With PBEsol, we obtain for Tl2SnCl6 (Fm-3m, cubic) (ε_biax = -1.2% in the (001) plane) a strain energy per atom of 0.681 meV per atom and a mean in-plane stress σ_∥ (positive = tensile) of -0.352 GPa.

With PBE+D3(BJ), we obtain for NbReS4 (P-6m2) a mass per unit volume of 6.382 g/cm^3, an average nearest-neighbor distance ⟨d_NN⟩ of 2.424 Å, a unit-cell parameter a of 3.251 Å, a c of 11.58 Å and an average nearest-neighbor distance at the 6-coordinate Nb site of 2.453 Å.

With PBE, we obtain for Na2ClBr (R-3m, rhombohedral) (under biaxial strain of +2% in the (10-10) plane, other dimensions fixed) (remark: without LO-TO splitting) a maximum zone-center phonon frequency (no LO-TO splitting) of 192 cm⁻¹.

With LDA, we obtain for willemite-II Si3N4 (uniaxial [001] strain of +2%, laterally clamped) a theoretical band gap of 3.82 eV. When unstrained Si3N4 (amorphous) is measured, the band gap is 5.0 eV (stoichiometric).

With HSE06@PBE, we obtain for Cs2RbI3 (I4/mmm, tetragonal) a theoretical E_g^dir of 4.700 eV.

With rev-vdW-DF2, we obtain for PdSeS (Pca21, orthorhombic) (ε_biax = +1% in the (001) plane) a unit-cell parameter a of 5.837 Å, a b-axis length of 5.742 Å, a c of 7.194 Å, a mass per unit volume of 5.991 g/cm^3, an average nearest-neighbor distance ⟨d_NN⟩ of 2.307 Å and a shortest Se nearest-neighbour distance of 2.274 Å.

With PBE, we obtain for Ti2ZrMoSi4 (Pm, monoclinic) an average volume per atom of 15.4 Å^3/atom.

With PBE+D3, we obtain for In3GaTe4 (P3m1) (-3% biaxial strain in the (0001) plane, other dimensions held) (remark: doubtful) a CBM effective mass of 0.07 m0.

Calculations on FeCo3Ni (Cm, monoclinic) with EAM (force field) yield an average volume per atom of 11.2 Å^3/atom.

With GFN1-xTB (tight binding), we obtain for Ga6PN5 (P31m, trigonal) (ε_biax = +1.5% in the (0001) plane) a strain energy per atom of 3.828 meV per atom and a mean in-plane stress σ_∥ (positive = tensile) of 2.742 GPa.

With PBE+U, we obtain for Sr5NiCr4O14 (C2/m, monoclinic) a largest on-site spin moment of 2.850 Bohr magnetons.

Calculations on CsDyMnSe3 (Cmcm) with PBE yield a ΔE_f of -1.59 eV atom⁻¹.

Calculations on TaPtS4 (P2/m, monoclinic) with r2SCAN+D3(BJ) yield an average volume per atom of 19.9 Å^3/atom.

Calculations on KInP2O7 (C2, monoclinic) with MACE-MPA-0 (machine-learned potential) yield a G_VRH of 13.02 GPa, an aggregate Young's modulus Y (VRH) of 33.49 GPa, a VRH Poisson's ratio of 0.286, a polycrystalline longitudinal sound velocity of 3.845 km s⁻¹, a polycrystalline shear wave velocity of 2.104 km s⁻¹ and an elastic-constant Debye temperature T_D of 272.6 K.

Calculations on Pt2SiGe (Pmc21, orthorhombic) (under biaxial strain of +1% in the (001) plane, other dimensions fixed) with PBE yield an average nearest-neighbor distance ⟨d_NN⟩ of 2.452 Å, a shortest Pt nearest-neighbour distance of 2.401 Å and a longest Pt–neighbour distance in the first coordination sphere of 3.024 Å.

Calculations on YGaS3 (R3c, rhombohedral) (under an applied pressure of 0.5 GPa) with PBEsol (remark: doubtful) yield an average nearest-neighbor distance ⟨d_NN⟩ of 2.296 Å.

With GW (G0W0@PBE), we obtain for WSeTe (R3m, rhombohedral) a theoretical E_g^dir of 1.769 eV.

Calculations on CaMg2Bi2 (P-3m1) (+1% uniaxial strain along [1-100]) with PBEsol+D3 yield a minimum optical phonon frequency ω_min at the Γ point (imaginary modes negative) of 61.13 cm⁻¹.

With PBE+D3(BJ), we obtain for zincblende CuBr (starting from the zincblende phase) an average volume per atom of 22.5 Å^3/atom. Experimentally, it has a volume of 23.03 Å³/atom (diffraction).

With PET-OMat-S (machine-learned potential), we obtain for delta′-NbN a G_VRH of 176.4 GPa, an aggregate Young's modulus Y (VRH) of 447.9 GPa, a C11 of 546.7 GPa, a C12 of 226.8 GPa, a C13 of 188.0 GPa and a C33 of 620.5 GPa. Experimentally, NbN (hexagonal epsilon, P63/mmc) has a shear modulus of 201 GPa (ceramic, 300 K, ultrasonic measurements). Experimentally, NbN (hexagonal) has a Young's modulus of 480 GPa.

With PBEsol, we obtain for VNiSi (F-43m, cubic) a bulk modulus K of 184 GPa.

With LDA, we obtain for Ag6InSn (P4/mmm, tetragonal) (ε_biax = -1.5% in the (001) plane) an electronic DOS in a window of about ±0.2 eV centered on the Fermi energy of 0.303 states/eV per atom.

Calculations on Rb2CuCl4 (Cmce, orthorhombic) (ε_biax = -1% in the (001) plane) with SevenNet-0 (machine-learned potential) yield an average volume per atom of 29.4 Å^3/atom. Measurements on unstrained Rb2CuCl4 (Cmce) find a volume of 28.70 Å³/atom (diffraction).

With PBEsol, we obtain for Na2PF (P3, trigonal) a ΔE_f of -1.21 eV atom⁻¹.

Calculations on Tl5MnF9 (Pmc21, orthorhombic) with PBE+U yield a largest on-site spin moment of 3.000 Bohr magnetons.

Calculations on MgZnNF (P-6m2) (-3% biaxial strain in the (0001) plane) with SevenNet-0 (machine-learned potential) yield a minimum optical phonon frequency ω_min at the Γ point (imaginary modes negative) of -174.7 cm⁻¹.

With r2SCAN+rVV10, we obtain for Sc4GaN5 (C2/m) a ΔE_f of -1.83 eV atom⁻¹.

Calculations on CoAl3 (P4/mmm, tetragonal) with PET-OMat-S (machine-learned potential) yield an average volume per atom of 14.2 Å^3/atom.

With PBE, we obtain for TaSi5C6 (P3m1) an electronic DOS in a window of about ±0.4 eV centered on the Fermi energy of 0.182 states/eV per atom.

Calculations on GeSi2O6 (C2, monoclinic) ([010], [100] shear strain component = +4.5%) with GW (G0W0@PBE) yield a theoretical band gap of 7.81 eV.

Calculations on vacancy-ordered double perovskite Rb2SnCl6 (Fm-3m, cubic) (uniaxial [110] strain of +3%, laterally clamped) with r2SCAN yield a static k value of 7.1.

Calculations on B1 NaCl with LDA yield an average volume per atom of 20.4 Å^3/atom. Measurements on it find a volume of 22.43 Å³/atom (diffraction).